Simulation summary

Calculations on a random substitutional alloy of Ag$_{1.5}$Cu$_{1.5}$PS$_4$ (Pmn2$_1$, #31) with hybrid DFT (HSE06) yield a calculated band gap including spin-orbit coupling of 2.32 eV, a calculated minimum direct energy gap of 2.42 eV and a calculated bandgap bowing coefficient b of 0.32 eV. As measured, undoped Ag1.5Cu1.5PS4 (alloy, Pmn21) has a band gap of 2.37 eV (diffuse reflectance).
With hybrid DFT (HSE06), we obtain for C on O's site next to Mg on Ga's site in beta-Ga2O3 (C2/m) an E$_b$ (energy cost of separating the pair) for n-type limit, E$_F$ = E$_c$ of -1.41 eV and an E$_b$ (energy cost of separating the pair) for neutral defects of 1.52 eV.
Calculations on a strontium vacancy (VSr) in Sr$_2$P$_2$S$_6$ (P2$_1$/c, #14) with r2SCAN with HSE06 band edges (remark: further charges may be stable) yield a no. of unpaired e⁻ (charge +1) of 1 and a no. of unpaired e⁻ (charge -2) of 0.00.
With r2SCAN with HSE06 band edges, we obtain for Cl on O's site in brookite TiO2 (Pbca) (site 8c at 0.18 0.51 0.35, in the growth that favours it most) (remark: further charges may be stable) an E$_{form}$ at the VBM (q = +1) of -1.58 eV.
Calculations on substitutional selenium on the sulfur site (SeS) in 2H-WS$_2$ (P6$_3$/mmc, #194) with hybrid DFT (HSE06) yield a magnetic moment (q = 0) of 0 μ_B.
With r2SCAN+rVV10 with HSE06 band edges, we obtain for substitutional promethium on the lanthanum site (PmLa) in LaSb$_3$Te$_6$ (P2$_1$/m, #11) (in the growth that favours it most) an E$_{form}$ at the VBM (q = 0) of -0.08 eV.
Calculations on a neutral phosphorus vacancy (VP) in GdPtP (P$\bar{6}$m2, #187) (P-rich) with DFT (r2SCAN) yield an unrelaxed E$_{form}$ of 3.63 eV and a change in total magnetic moment of -0.3 μ_B.
With r2SCAN with HSE06 band edges, we obtain for a native oxygen interstitial (O$_{i}$) in Zn$_2$SiO$_4$-II (remark: further charges may be stable) a no. of unpaired e⁻ (charge +1) of 1, a no. of unpaired e⁻ (charge 0) of 0.00 and a no. of unpaired e⁻ (charge -2) of 0.00.